Computed values

3C-Ag by PBEsol → lattice constant a 4.050 Å, density 10.79 g/cm³, mean distance to the nearest neighbour 2.864 Å, mean distance from Ag to its 12 nearest neighbours 2.864 Å [experiment: a = 4.085 Å (fcc), density = 10520 kg/m³, or 10.52 g/cm³ (293 K, 99.9% purity)]
BaPI [Cc] by PBE → lattice constant a 10.14 Å, lattice constant b 5.082 Å, lattice constant c 9.662 Å, density 4.442 g/cm³, mean distance to the nearest neighbour 2.874 Å, β of the conventional cell 117.6 °
ordered Ga$_{0.5}$Al$_{0.5}$P [#156] by LDA → lattice constant a 3.821 Å, lattice constant c 18.89 Å
ordered Sc$_{0.75}$In$_{0.25}$N [#13], point defect Pb$_{\mathrm{In}}$, 1 in every 4 substituted by r²SCAN → lattice constant a 5.599 Å, lattice constant b 6.478 Å, lattice constant c 5.609 Å, mean distance from the doped site to its 6 nearest neighbours 2.410 Å, change in volume per atom 1.807 %
ordered Mg$_{0.25}$Zn$_{0.75}$O [#156], point defect Cl$_{\mathrm{O}}$ (site 1 of 4), 1 in every 16 substituted by PBE → lattice constant a 3.341 Å, lattice constant c 10.66 Å, mean distance from the doped site to its 4 nearest neighbours 2.431 Å, change in volume per atom 4.348 %
ordered CdS$_{0.6}$Se$_{0.4}$ [#8], point defect Bi$_{\mathrm{Se}}$ (site 2 of 2), 16.7% Bi substitution by PBE → lattice constant a 14.34 Å, lattice constant b 4.211 Å, lattice constant c 10.59 Å, mean distance from the doped site to its 4 nearest neighbours 2.861 Å, change in volume per atom 1.799 %
NbMoAl$_{10}$ [#149], point defect Ga$_{\mathrm{Al}}$ (site 4 of 5), 1 in every 30 substituted by PBE → lattice constant a 4.957 Å, lattice constant c 8.980 Å, mean distance from the doped site to its 12 nearest neighbours 2.825 Å, change in volume per atom 0.154 %
CoPtNi$_{2}$Si$_{4}$ [#6], point defect Ga$_{\mathrm{Si}}$ (site 2 of 4), 12.5% Ga substitution by r²SCAN → lattice constant a 5.240 Å, lattice constant b 3.313 Å, lattice constant c 5.887 Å, mean distance from the doped site to its 8 nearest neighbours 2.521 Å, change in volume per atom 1.246 %
ordered In$_{0.5}$Al$_{0.5}$GaO$_{3}$ [#1] by r²SCAN → lattice constant a 3.112 Å, lattice constant b 5.900 Å, lattice constant c 6.632 Å
In$_{2}$MnFeO$_{6}$ [#187], point defect Cl$_{\mathrm{O}}$ (next to 1 Fe and 3 In), 4.17% Cl substitution by PBE (remark: not the ground state) → lattice constant a 3.394 Å, lattice constant c 12.60 Å, mean distance from the doped site to its 4 nearest neighbours 2.497 Å, change in volume per atom 3.765 %
HfIr3 [Pm-3m] by r²SCAN → lattice constant a 3.943 Å [experiment: a = 3.926 Å (diffraction)]
ordered Ga$_{0.5}$Al$_{0.5}$N [#8], point defect In$_{\mathrm{Al}}$ (site 1 of 3), 1 in every 9 substituted by PBEsol → lattice constant a 11.64 Å, lattice constant b 3.171 Å, lattice constant c 7.514 Å, mean distance from the doped site to its 4 nearest neighbours 2.107 Å, change in volume per atom 2.295 %
HfZr4O10 [I4/mmm], Y substituting for Zr (site 1 of 2), 25% Y by PBEsol → lattice constant a 3.599 Å, lattice constant c 25.82 Å, mean distance from the doped site to its 8 nearest neighbours 2.298 Å, change in volume per atom 3.407 %
BaNiS2 [P4/nmm], Fe substituting for Ni, 25% Fe by PBEsol (remark: doubtful) → lattice constant a 4.360 Å, lattice constant c 8.787 Å, mean distance from the doped site to its 5 nearest neighbours 2.288 Å, change in volume per atom 0.788 %
K3As [P63/mmc] by PBEsol → lattice constant a 5.724 Å, lattice constant c 10.14 Å [experiment: a = 5.79, c = 10.24 Å (DO18)]
SnO2 [Cmmm], P substituting for O (site 2 of 2), under -2.4% of biaxial strain in the (110) plane, 6.25% P by PBE → lattice constant a 6.669 Å, lattice constant b 7.238 Å, lattice constant c 3.165 Å, mean distance from the doped site to its 3 nearest neighbours 2.404 Å, change in volume per atom 4.987 %